Simulation summary

We ran PBE on MgTiO₃ [I4/mcm] (at 4 GPa) and found that its dilatation ΔV/V is -2.165 %.
We ran RPBE on a nanosheet of ZrSe₂ (with the lattice vectors of PtSe₂) and found that its valence band maximum below the vacuum level is 5.42 eV.
We ran LAK on Fe₂Mn [I4/mmm] (uniaxial strain ε = -1.5% along [110]) (remark: doubtful) and found that its atomic volume is 14.0 Å³ per atom.
When cubic perovskite PbGeO₃ (uniaxial strain ε = +1% along [001]) is calculated with SCAN, the strain energy per atom is 0.766 meV atom⁻¹ and the uniaxial tensile stress (negative in compression) is 2.303 GPa.
We ran PET-OMat-S (machine-learned potential) on V₂Te₃ [R3̄] (remark: without LO-TO splitting) and found that its ω_max(Γ) is 221 cm-1.
We ran rev-vdW-DF2 on InBN₂ [P6̄m2] (remark: doubtful) and found that its unit-cell edge length c is 6.315 Å.
When a nanosheet of InTe is calculated with HSE06@PBE, the calculated bandgap energy is 1.92 eV.
We ran MACE-MPA-0 (machine-learned potential) on a nanosheet of GeSSe (+1.5% in-plane biaxial strain) (remark: without LO-TO splitting) and found that its ω_max(Γ) is 295 cm-1.
When SnSi₄CGe₄ [R3m] is calculated with MACE-MPA-0 (machine-learned potential), the atomic volume is 20.7 Å³ per atom.
When Ti₇V [P6̄m2] (under biaxial strain of +2% in the (0001) plane) is calculated with MEAM (force field), the strain energy per atom is 8.207 meV atom⁻¹ and the ⟨σ∥⟩ (tension positive) is 3.718 GPa.
When Sc₂VCo₅B₂ [P4/mbm] is calculated with PBE, the cell length a is 8.650 Å and the unit-cell edge length c is 3.008 Å.
When Ba₂SnTiO₆ [P4/mmm] (at 4 GPa) is calculated with PET-MAD-S 1.6+D3(BJ) (machine-learned potential), the atomic volume is 13.0 Å³ per atom.
We ran PET-MAD-S 1.6 (machine-learned potential) on InGaN₂ [P3m1] and found that its second-order elastic constant C44 is 62.88 GPa.
We ran rigid-ion Morse (force field) on MgZnO2 [P3m1] (-1.5% uniaxial strain along [11-20]) and found that its atomic volume is 11.8 Å³ per atom.
When Heusler LiAg2Sn [Fm-3m] is calculated with PBEsol, the atomic volume is 17.5 Å³ per atom. As measured, it has a volume of 17.90 Å³/atom (293 K, diffraction).
When Ag₂VNbO₆ [Fm3̄m] is calculated with PBEsol (remark: without LO-TO splitting), the ω_max(Γ) is 895 cm-1.
We ran mBJ on InGaO₃ [C2/m] (at 8 GPa) (remark: doubtful) and found that its hole conductivity effective mass (directional harmonic mean) is 3.056 m_e.
When MnNiF4 [Cmmm] is calculated with HSE06, the total magnetic moment per atom is 0.50 μB per atom.
We ran r2SCAN on PdAuSn₈ [C222] (at 8 GPa) (remark: doubtful) and found that its total DOS at the Fermi energy is 0.351 states/eV per atom.
When Na₂PtZn [P4/mmm] is calculated with PBEsol, the atomic volume is 19.1 Å³ per atom.
We ran PBEsol on FeCoPtNi [Pm] (-2.25% [100] uniaxial strain, lateral dimensions fixed) and found that its ⟨dNN⟩ is 2.458 Å, its minimum first-shell coordination distance d_min of Co is 2.430 Å and its first-shell Co bond distance (max.) is 2.882 Å.
We ran LDA on TaNbMo₂S₈ [Pm] (uniaxial strain ε = -3.6% along [010]) and found that its calculated bandgap energy is 0.00 eV.
When CsK₃Cl₄ [Pm3̄m] (under biaxial strain of +0.8% in the (001) plane) is calculated with PBE, the strain energy per atom is 0.358 meV atom⁻¹ and the ⟨σ∥⟩ (tension positive) is 0.276 GPa.
We ran PBE+U on Rb₂Fe₂Ge₂O₇ [Cm] and found that its cell length a is 5.437 Å, its lattice constant b is 9.338 Å, its unit-cell edge length c is 7.002 Å and its conventional unit cell angle β is 91.30 °.
We ran PBEsol on GeSi5N8 [Pm] (+2.4% uniaxial strain along [001]) and found that its calculated lowest direct band-gap energy E_dir is 3.950 eV.
When Zr₂CoCu [Pm] (uniaxial strain ε = -1.5% along [001]) is calculated with PBE, the DOS within ~0.2 eV of EF is 0.868 states/eV per atom and the average Fermi velocity is 2.322 10⁵ m/s.
When Ga₂PAs [P3m1] (with the lattice vectors of In₂PAs) is calculated with GFN1-xTB (tight binding), the min. optical phonon freq. at Γ (imag. as negative) is 66.10 cm-1.
When cubic CdS [F4̄3m] is calculated with LDA, the calculated lowest direct band-gap energy E_dir is 0.709 eV. In experiments on it, the band gap is 2.4 eV (sphalerite).
We ran PET-OMat-S (machine-learned potential) on Cu2CdSn [P-6m2] (-1.2% biaxial strain in the (11-20) plane) and found that its atomic volume is 18.9 Å³ per atom.
When ZrSiGe₂ [Pmm2] is calculated with PBEsol (remark: doubtful), the DOS within ~0.2 eV of EF is 0.348 states/eV per atom and the average Fermi velocity is 6.114 10⁵ m/s.
When HfWO₅ [Pmn2₁] is calculated with PBEsol, the electron effective mass is 0.67 m_e.
We ran PBEsol on InAlO₃ [I4/mcm] (remark: doubtful) and found that its hole conductivity effective mass (directional harmonic mean) is 2.307 m_e.